With DFT-PBEsol, we obtain for Sc3C2Cl (space group P-3m1) a CBM effective mass of 0.31 m_0.
Calculations on A-type Y2O3 (+1% equibiaxial strain in (11-20)) with DFT-PBEsol yield a lowest zone-center optical phonon frequency (negative if imaginary) of 137.0 1/cm and a one-third of the trace of the high-frequency dielectric tensor of 4.493. When unstrained Y2O3 (Ia-3) is measured, the electronic permittivity is 3.72 (square of refractive index).
Calculations on AlGaInP3 (space group #156) with DFT (r2SCAN) yield a V/N of 22 Å^3/atom.
Calculations on epsilon-MoO3 (+0.8% uniaxial strain parallel to [010]) with optB88-vdW yield a calculated band gap of 1.8 eV. In experiments on unstrained MoO3 (orthorhombic alpha-MoO3, Pnma), the band gap is 3.2 eV.
With DFT (r2SCAN), we obtain for Ni a near-Fermi-level density of states (DOS, window half-width ≈ 0.2 eV) of 1.316 states/eV per atom, an average Fermi velocity of 3.353 10⁵ m/s, a spin polarization near the Fermi level of -78.21 %, a VRH shear modulus G of 105.7 GPa, a Hill-averaged Young's modulus of 272.8 GPa and an elastic tensor component C11 of 306.7 GPa. When it is measured, the shear modulus is 80 GPa, the Young's modulus is 207 GPa and the C11 is 250 GPa (single crystal, 298 K, demagnetised).
With DFT-PBE, we obtain for CoSi2 (space group #139) a formation energy from the elements of -0.1 eV per atom. In experiments on CoSi2 (Fm-3m), the formation enthalpy is -102.93 kJ/mol.
Calculations on a 2D slab of GaFeO2I2 with rSCAN (remark: doubtful: it includes the strain energy of another functional's geometry) yield a formation energy from the elements of -1.2 eV per atom.
With PET-OMAD-S (machine-learned potential), we obtain for HfSi2C3 (space group #156) (remark: doubtful: it includes the strain energy of another functional's geometry) a formation energy from the elements of 0.5 eV per atom.
With PW91, we obtain for WC-type VN (space group P-6m2) (remark: doubtful) a near-Fermi-level density of states (DOS, window half-width ≈ 0.2 eV) of 0.155 states/eV per atom.
Calculations on W2Mo2Te5SSe2 (space group Cm) (+2.4% biaxial strain in the (100) plane) with r²SCAN+rVV10 yield a distance from Te to its farthest first-shell neighbor of 2.758 Å and a strain along the (100) plane normal of -1.229 %.
Calculations on AlInPAs (space group #160) with DFT-PBE yield a V/N of 25 Å^3/atom.
Calculations on zinc-blende SnGe (under 3 GPa) with DFT-PBE (remark: without LO-TO splitting) yield a highest optical phonon frequency at Γ of 234 1/cm.
Calculations on HfTaSi2 (space group #11) with PET-MAD-S 1.6 (machine-learned potential) yield a V/N of 16 Å^3/atom.
Calculations on AlGaAg2O4 (space group #12) (under 20 GPa) with DFT-PBEsol yield a cell parameter a of 11.40 Å, a b of 2.812 Å, a unit cell dimension c of 4.896 Å, a theoretical density of 7.998 g/cm^3, a mean nearest-neighbour distance of 2.018 Å and a shortest O nearest-neighbour distance of 1.880 Å.
With DFT (r2SCAN), we obtain for ZnBe2F6 (space group #21) (+0.8% equibiaxial strain in (001)) a distance from Be to its farthest first-shell neighbor of 1.550 Å and a strain along the (001) plane normal of -1.139 %.
With LAK, we obtain for CoPdNi (space group I4mm) a calculated band gap of 0.0 eV.
Calculations on Ru4NbTa3 (space group #139) with DFT-PBEsol yield a calculated band gap of 0.0 eV.
With DFT-PBEsol, we obtain for InCuAsCl (space group #24) (+2% biaxial strain parallel to (100), zero out-of-plane strain) (remark: doubtful) a near-Fermi-level density of states (DOS, window half-width ≈ 0.2 eV) of 0.024 states/eV per atom.
Calculations on Mo4STe7 (space group Cm) (-1% biaxial strain in the (001) plane) with rev-vdW-DF2 yield a V/N of 24 Å^3/atom.
With DFT-PBEsol, we obtain for CuScOTe (space group #25) (+3% equibiaxial strain in (001)) a cell parameter a of 3.973 Å, a b of 4.192 Å, a unit cell dimension c of 4.382 Å, a theoretical density of 5.735 g/cm^3, a mean nearest-neighbour distance of 2.224 Å and a shortest Te nearest-neighbour distance of 2.566 Å.
With optB88-vdW, we obtain for WZrTe4 (space group #10) a V/N of 29 Å^3/atom.
Calculations on H2CoO2 (space group #164) (+1.6% equibiaxial strain in (0001)) with r²SCAN+rVV10 (remark: doubtful: the average over energy may be far from the value at the Fermi level itself, and can even change the other way) yield a near-Fermi-level density of states (DOS, window half-width ≈ 0.2 eV) of 1.056 states/eV per atom.
Calculations on spinel Ga2CdO4 (space group #227) with DFT-PBE yield a cell parameter a of 8.737 Å, a theoretical density of 6.291 g/cm^3 and a mean nearest-neighbour distance of 2.057 Å. In the lab, it shows a = 8.59 Å (powder, diffraction) and a density of 6.62 g/cm³ (spinel, X-ray density).
With hybrid DFT (HSE06), we obtain for CdPbS2 (space group #156) a calculated minimum direct band gap of 2.621 eV.
With PET-OMat-S (machine-learned potential), we obtain for PtNi3Ge2Si2 (space group Pm) (remark: without LO-TO splitting) a highest optical phonon frequency at Γ of 352 1/cm.
Calculations on Ga5AlAs6 (space group #157) with PET-MAD-S 1.6 (machine-learned potential) yield a V/N of 23 Å^3/atom.
With DFT-PBE, we obtain for TiZrO4 (space group #115) (remark: doubtful) a m_h* (harmonic average over directions) of 1.587 m_0.
Calculations on TaNbC2 (space group #123) with DFT-PBEsol yield a near-Fermi-level density of states (DOS, window half-width ≈ 0.2 eV) of 0.329 states/eV per atom and an average Fermi velocity of 8.650 10⁵ m/s.
With DFT (r2SCAN), we obtain for RuZrB (space group #189) (remark: doubtful: it includes the strain energy of another functional's geometry) a formation energy from the elements of -0.8 eV per atom.
With LAK, we obtain for Sc2AlN3 (space group C2/c) a calculated band gap of 1.2 eV.
With PBE0@PBE, we obtain for Ge3Si13 (space group #6) a calculated minimum direct band gap of 1.890 eV.
Calculations on Hg6SSe5 (space group R3) with SevenNet-l3i5 (machine-learned potential) yield a VRH shear modulus G of 11.77 GPa, a Hill-averaged Young's modulus of 32.35 GPa, an elastic tensor component C11 of 59.36 GPa, an elastic tensor component C12 of 38.00 GPa, an elastic tensor component C13 of 31.35 GPa and an elastic tensor component C33 of 66.70 GPa.